{"compound": "W3S8O", "space_group": "Cmmm", "system": "at 4 GPa", "method": "r2SCAN-L", "DOS within ~0.4 eV of E_F [states/eV per atom]": 0.500}
{"compound": "trigonal BaSi2", "space_group": "P-3m1", "system": "at 4 GPa", "method": "r2SCAN", "cell volume per atom [Å^3/atom]": 23.9, "observed": "BaSi2 (P-3m1) at ambient pressure: volume = 25.20 Å³/atom (diffraction)"}
{"compound": "TaVC2", "space_group": "P4/mmm", "method": "BEEF-vdW", "cell volume per atom [Å^3/atom]": 10.3}
{"compound": "CdZn2STe2", "space_group": "I-4m2, no. 119", "method": "MACE-MPA-0 (machine-learned potential)", "polycrystalline shear modulus in the Voigt-Reuss-Hill approximation [GPa]": 17.40, "Hill-averaged Young's modulus [GPa]": 46.23, "elastic stiffness c11 [GPa]": 73.64, "elastic stiffness c12 [GPa]": 20.92, "elastic stiffness c13 [GPa]": 38.33, "elastic stiffness c33 [GPa]": 62.00}
{"compound": "GaAlP2", "space_group": "Pmm2, no. 25", "method": "r2SCAN", "frequency of the lowest Γ-point optical mode (negative values denote imaginary frequencies) [cm⁻¹]": 83.41, "mean κ_lat (T = 300 K) [W/(m K)]": 40.78, "isotopically pure lattice thermal conductivity κ_pure at room temperature, averaged over x, y and z [W/(m K)]": 41.86}
{"compound": "GaBrI2", "space_group": "C2/m, no. 12", "method": "r2SCAN+D3(BJ)", "average electron effective mass [m_0]": 0.64}
{"compound": "GdTeCl", "space_group": "P4/nmm, no. 129", "method": "HSE06", "frequency of the lowest Γ-point optical mode (negative values denote imaginary frequencies) [cm⁻¹]": 62.36}
{"compound": "AsFCl2", "space_group": "Cm, no. 8", "system": "at 4.5 GPa", "method": "LDA", "computed E_gap [eV]": 2.62}
{"compound": "YScZnIn", "space_group": "F-43m, no. 216", "method": "SevenNet-l3i5 (machine-learned potential)", "formation enthalpy [eV per atom]": -0.41}
{"compound": "ZnCoB", "space_group": "P4/nmm", "method": "PBEsol", "ρλ perpendicular to the c-axis [10⁻¹⁶ Ω m²]": 16.34, "bulk resistivity × MFP, c direction [10⁻¹⁶ Ω m²]": 21.85, "Hill-averaged Poisson ratio": 0.291, "longitudinal acoustic velocity (polycrystalline average) [km/s]": 6.468, "shear sound speed (polycrystalline) [km/s]": 3.511, "θ_D^el [K]": 540.4}
{"compound": "Y4ZnGe3", "space_group": "P4/mmm", "method": "BLYP", "DOS within ~0.2 eV of E_F [states/eV per atom]": 0.798}
{"compound": "MgZn7Ge4", "space_group": "P-43m", "method": "N12-SX", "computed E_gap [eV]": 0.00}
{"compound": "Nb3Mo4Cu", "space_group": "I4/mmm", "method": "MACE-MPA-0 (machine-learned potential)", "frequency of the lowest Γ-point optical mode (negative values denote imaginary frequencies) [cm⁻¹]": 109.4}
{"compound": "CaYSeS", "space_group": "R3m, no. 160", "system": "+1.2% shear strain between [0001] and [1-100]", "method": "HSE06", "frequency of the lowest Γ-point optical mode (negative values denote imaginary frequencies) [cm⁻¹]": 153.1}
{"compound": "VPd2Cd", "space_group": "Cmmm, no. 65", "method": "r2SCAN", "unit-cell edge length a [Å]": 3.968, "cell parameter along the b axis [Å]": 3.988, "unit cell dimension c [Å]": 7.767, "density ρ [g/cm³]": 10.17, "mean NN distance [Å]": 2.701, "average distance between Cd and its 12 nearest neighbours [Å]": 2.868}
{"compound": "MnS", "space_group": "I-4m2, no. 119", "method": "DD-r2SCANH", "computed E_gap [eV]": 3.57}
{"compound": "Ga7Al", "space_group": "Fm-3m, no. 225", "method": "r2SCAN-L", "cell volume per atom [Å^3/atom]": 18.0}
{"compound": "In5P2As3", "space_group": "Cm, no. 8", "system": "at 3 GPa", "method": "PBEsol", "frequency of the lowest Γ-point optical mode (negative values denote imaginary frequencies) [cm⁻¹]": 43.46}
{"compound": "VNi2Zn", "space_group": "P4/mmm", "method": "r2SCAN", "cell volume per atom [Å^3/atom]": 11.6}
{"compound": "Ce2N2Se", "space_group": "P-3m1, no. 164", "system": "-2% biaxial strain in the (0001) plane", "method": "HSE06", "computed direct band gap [eV]": 1.974, "strain energy per atom [meV per atom]": 10.73, "half-trace of the in-plane stress tensor (compression negative) [GPa]": -4.966}
{"compound": "YLu3B4", "space_group": "Cm", "method": "PET-OMAD-S (machine-learned potential)", "bulk modulus B [GPa]": 86}
{"compound": "RbLi2As", "space_group": "Fm-3m, no. 225", "method": "vdW-DF3-opt1", "cell volume per atom [Å^3/atom]": 21.1}
{"compound": "Cd5S2Te3", "space_group": "Imm2, no. 44", "method": "optB88-vdW", "remark": "doubtful: the gap is so narrow that the bands may be inverted", "hole effective mass m_h* harmonically averaged over directions [m_0]": 0.420}
{"compound": "Cs3Au2I", "space_group": "Immm", "system": "-3% uniaxial strain along [001]", "method": "r2SCAN", "remark": "without LO-TO splitting", "highest-frequency Γ mode without LO–TO splitting [cm⁻¹]": 83}
{"compound": "La2Ni2GaAs", "space_group": "P-6m2", "method": "PBEsol", "cell volume per atom [Å^3/atom]": 20.4}
{"compound": "MgCu2Cd", "space_group": "Fm-3m, no. 225", "system": "on the lattice of MgCu2In", "method": "PBEsol", "computed E_gap [eV]": 0.00}
{"compound": "La2O2Te", "space_group": "P-3m1, no. 164", "method": "r2SCAN", "cell volume per atom [Å^3/atom]": 22.7, "observed": "La2O2Te (I4/mmm): volume = 22.13 Å³/atom (diffraction)"}
{"compound": "Ba2Ni", "space_group": "R-3m", "method": "r2SCAN+rVV10", "DOS within ~0.4 eV of E_F [states/eV per atom]": 0.640}
{"compound": "GaSb3STe5", "space_group": "R3m", "method": "TASK", "DOS within ~0.2 eV of E_F [states/eV per atom]": 0.058}
{"compound": "HfZrTa2Ge2", "space_group": "I4mm, no. 107", "system": "+1% uniaxial strain along [110]", "method": "MACE-MPA-0 (machine-learned potential)", "cell volume per atom [Å^3/atom]": 18.7}
{"compound": "Li2TiCl6", "space_group": "R-3", "system": "on the lattice of Li2HfCl6", "method": "HSE12s", "computed E_gap [eV]": 3.82}
{"compound": "Zr2Fe2Al", "space_group": "Immm, no. 71", "system": "-3% uniaxial strain along [100]", "method": "HSE06", "remark": "without LO-TO splitting", "highest-frequency Γ mode without LO–TO splitting [cm⁻¹]": 344}